{"compound": "orthorhombic ClHgLiO", "space_group": "Pmma", "method": "r2SCAN+rVV10", "electron mass within layers [m_e]": 0.63, "electron density of states mass [m_e]": 0.61, "effective density of conduction states at 300 K [per cm³]": 1.2e+19, "distance to the next conduction band [eV]": 1.34, "hole mass [m_e]": 1.3, "hole mass within layers [m_e]": 0.86}
{"compound": "C15H11NOS2", "space_group": "P-1", "method": "r2SCAN+rVV10", "gap slope with pressure [meV/GPa]": -199, "calculated gap slope with log volume [eV]": 2.11, "calculated least direct gap slope with log volume [eV]": 2.08, "hydrostatic bulk modulus [GPa]": 10.6}
{"compound": "MnFeAl2", "space_group": "P4/mmm", "method": "r²SCAN", "magnetic moment [μB/atom]": 0.0, "observed": "MnFeAl2 (alloy, Pm-3m): saturation moment per atom = 0.44 μB (2 K, SQUID)"}
{"compound": "orthorhombic NbNiP2", "space_group": "Pnma", "method": "r²SCAN", "interband ε2 (0.5 eV)": 45, "interband ε2 (0.75 eV)": 39, "interband ε2 (1 eV)": 35, "interband ε2 (1.25 eV)": 34, "interband ε2 (1.5 eV)": 26, "interband ε2 (2 eV)": 18}
{"compound": "Sc12Co5Ga", "space_group": "Immm", "method": "r²SCAN", "bulk modulus [GPa]": 75}
{"compound": "triclinic Ag2BaS3SiTe", "space_group": "P1", "method": "r2SCAN+rVV10", "band centre from the valence band top (filled shells, Te 5s) [eV]": -11.52, "electrons per atom (filled shells, Te 5p)": 4.7, "band centre from the valence band top (filled shells, Te 5p) [eV]": -2.98, "electrons per atom (filled shells, S 3p)": 4.9, "band centre from the valence band top (filled shells, S 3p) [eV]": -3.79}
{"compound": "tetragonal As2Hf3Ni4Sb2", "space_group": "I-42m", "method": "r²SCAN", "formation energy [eV/atom]": -0.7}
{"compound": "La2NiPt", "space_group": "P21/m", "method": "r²SCAN", "resistivity times mean free path along worst axis [×10⁻¹⁶ Ω m²]": 17.2}
{"compound": "trigonal AgAl2Ga2Y", "space_group": "P-3m1", "method": "r²SCAN", "interband ε2 (3 eV)": 22, "interband ε2 (5 eV)": 7.1}
{"compound": "cubic CoHfNiZn", "space_group": "F-43m", "method": "r²SCAN", "nearest neighbours (Hf–Co) [Å]": 2.61, "nearest neighbours (Ni–Zn) [Å]": 2.61}
{"compound": "monoclinic LaSi2 (lanthanum disilicide)", "space_group": "C2/m", "method": "r²SCAN", "volume [Å³/atom]": 23}
{"compound": "wurtzite indium phosphide", "method": "GW (G0W0 from r2SCAN)", "calculated least direct gap [eV]": 1.53, "quasiparticle weight at valence top": 0.76, "quasiparticle weight at conduction bottom": 0.79, "calculated band gap with spin-orbit coupling [eV]": 1.50, "calculated least direct gap with spin-orbit coupling [eV]": 1.50, "observed": "InP (P63mc): band gap = 1.42 eV (nanostructure, 300 K, photoluminescence)"}